DFT (PBEsol) gives CoPt3Ni2Si3 (space group #44) (+1% uniaxial strain along [001]) a volume of 13.2 Å³/atom.

DFT (r2SCAN) predicts that Hf4Pt3Au (space group Pm) has a volume of 19.0 Å³/atom.

DFT (r2SCAN) gives Sc2C (space group #164) (-2.25% biaxial strain in the (0001) plane) a volume of 17.3 Å³/atom.

DFT (r2SCAN) gives HfV3O6 (space group #148) a volume of 11.9 Å³/atom.

DFT (r2SCAN) gives TaV2Cr4Mo (space group Pmmm) a volume of 13.1 Å³/atom.

HSE12s+SOC gives Hf3Zr3PtCu (space group #146) a volume of 20.0 Å³/atom.

DFT (PBEsol) predicts that Cu6AlGe (space group #123) has a volume of 12.1 Å³/atom.

hybrid DFT (HSE06) gives Na2InBiI6 (space group #146) (-1% biaxial strain in the (0001) plane) a volume of 42.3 Å³/atom.

rev-vdW-DF2 predicts that CuCN (space group #183) (remark: doubtful: two programs disagree under rev-vdW-DF2) has a volume of 15.7 Å³/atom.

PET-OMat-S (machine-learned potential) predicts that PbHfS3 (space group R-3c) has a volume of 23.6 Å³/atom. In the lab, PbHfS3 (Pnma) shows a volume of 23.40 Å³/atom (diffraction).

rVV10 gives C12O12Ru4S4 (space group #217) (at 4.5 GPa) a volume of 13.8 Å³/atom.

DFT (PBEsol) gives AgCuPS4 (space group I-4) a volume of 20.9 Å³/atom.

DFT (PBEsol) predicts that MgHfRh4Zn2 (space group #123) has a volume of 14.4 Å³/atom.

DFT (r2SCAN) gives CoCu4Ag4 (space group #139) (remark: not the ground state) a volume of 14.2 Å³/atom.

r²SCAN+SOC predicts that Ag5Cu2 (space group #139) has a volume of 15.6 Å³/atom.

r²SCAN+D3(BJ) gives IrSi4O10 (space group #130) a volume of 13.7 Å³/atom.

N12 predicts that Li2RhGa (space group #216) (-1.2% biaxial strain in the (001) plane) has a volume of 12.8 Å³/atom. As measured, unstrained Li2RhGa (F-43m) has a volume of 13.72 Å³/atom (diffraction).

hybrid DFT (HSE06) predicts that Sc2SbS (space group #166) has a volume of 21.1 Å³/atom.

DFT (r2SCAN) gives InGa3P2As2 (space group #156) a volume of 22.8 Å³/atom.

PET-OMAD-S (machine-learned potential) predicts that HfCuIr2Co2Al2 (space group #115) (-3% biaxial strain in the (001) plane) has a volume of 13.1 Å³/atom.

MACE-MPA-0 (machine-learned potential) predicts that Ni5Cu3 (space group #65) has a volume of 11.3 Å³/atom.

MACE-MPA-0 (machine-learned potential) predicts that 27H-SiC (space group #156) (-0.5% biaxial strain in the (0001) plane) has a volume of 10.5 Å³/atom. As measured, unstrained SiC (R3m) has a volume of 10.35 Å³/atom (diffraction).

DFT (LDA) gives CdO (space group Fm-3m) (+0.8% biaxial strain in the (001) plane) a volume of 12.7 Å³/atom. Measurements on unstrained CdO (Fm-3m) find a volume of 12.94 Å³/atom (diffraction).

r²SCAN+D3(BJ)-ATM predicts that thiourea (CH4N2S) phase VI (space group Pnma) has a volume of 10.5 Å³/atom.

DFT (PBEsol) gives LaCoZn3 (space group #221) (at 10 GPa) a volume of 17.2 Å³/atom.

r²SCAN+rVV10 gives C10H6Ga2F4N4 (space group #12) a volume of 11.5 Å³/atom.

PET-OMat-S (machine-learned potential) gives AgNaAl2Te4 (space group I-4) a volume of 33.2 Å³/atom.

SevenNet-0 (machine-learned potential) gives In5MnPt6 (space group Immm) (remark: doubtful: it relaxed to a cell whose proportions differ from the given one's by over 8%) a volume of 17.6 Å³/atom.

DFT (r2SCAN) gives TiMnPtIn (space group #216) (remark: doubtful) a volume of 16.5 Å³/atom.

MACE-MPA-0 (machine-learned potential) gives TiSiO4 (space group #88) (+4.5% uniaxial strain along [110]) a volume of 9.3 Å³/atom.

DFT (PBEsol) gives Nb3CrAl2B2 (space group #156) a volume of 14.1 Å³/atom.

rMS-RPBEl predicts that Pt7Cu (space group #225) (at 5 GPa) has a volume of 14.3 Å³/atom. In experiments on Pt7Cu (Fm-3m) at ambient pressure, the volume is 14.77 Å³/atom (diffraction).